Simulation summary

| Formula | Symmetry | Case | experimental value | Theory | Remark | Result |
|---|---|---|---|---|---|---|
| purple plague (AuAl2) | - | external pressure of 12 GPa | AuAl2 (Fm-3m) at ambient pressure: volume 18.00 Å³/atom (diffraction) | EAM (force field) | - | average volume per atom 17.2 Å^3/atom |
| YSc2In2N5 | #166 | (11-20) plane strained biaxially by -1% | - | PBEsol | - | unit cell dimension c 38.90 Å; mass per unit volume 6.551 g/cm3; ⟨dNN⟩ 2.273 Å; minimum distance from N to its nearest neighbors 2.234 Å; d_max from N to its first coordination shell 2.338 Å; strain along the (11-20) plane normal 0.610 % |
| ordered Mg0.25Zn0.75O | #7 | - | - | PBE | - | E_form -1.74 eV per atom |
| PbZnSSe | #156 | - | - | revPBE | doubtful | directional harmonic mean hole mass ⟨1/mh*⟩⁻¹ 0.629 m₀ |
| VSi | #62 | - | - | PBE | - | average DOS within approximately ±0.4 eV of the Fermi level 0.907 states/eV per atom; energy relative to the Cmmm phase -85.91 meV per atom |
| Sr3Mn2O8 | R-3m | - | - | PBEsol+U | - | net magnetization 0.31 μ_B/atom |
| Rb4Sb3Br3 | #8 | - | - | PET-OMAD-S (machine-learned potential) | - | E_form -0.96 eV per atom |
| AlB5N6 | #189 | under uniaxial strain of -4.5% in the [1-100] direction, other dimensions fixed | - | PBE+D3(BJ) | - | me* 0.69 m₀ |
| tetragonal WO3 | P4/ncc | - | - | PBE | - | lowest optical phonon frequency at Γ (imaginary shown as negative) -150.4 cm⁻¹ |
| AgNbCl6 | - | 2D slab | - | PBEsol | - | electron affinity 5.29 eV |
| Sr3O2Se | P-3m1 | - | - | WC | - | me* 0.46 m₀ |
| ordered TaAs0.5P0.5 | #187 | - | - | LDA (VWN) | - | average DOS within approximately ±0.2 eV of the Fermi level 0.162 states/eV per atom |
| PbO | P4/nmm | - | formation enthalpy -217.3 kJ/mol, or -1.126 eV/atom (litharge, 298 K) | rev-vdW-DF2 | - | E_form -1.22 eV per atom |
| rhombohedral WS2 | - | under uniaxial strain of +2% in the [0001] direction, other dimensions fixed | unstrained WS2 (3R, R3m): smallest direct gap 2.06 eV (77 K, A exciton transition energy, exciton binding not added) | GFN1-xTB (tight binding) | - | computed lowest direct bandgap 2.204 eV |
| NiGe | #194 | - | - | PBEsol | - | bulk modulus K 158 GPa |
| RuCoNi2Si8 | #65 | (001) plane strained biaxially by +2.25% | - | r2SCAN | - | average volume per atom 13.6 Å^3/atom |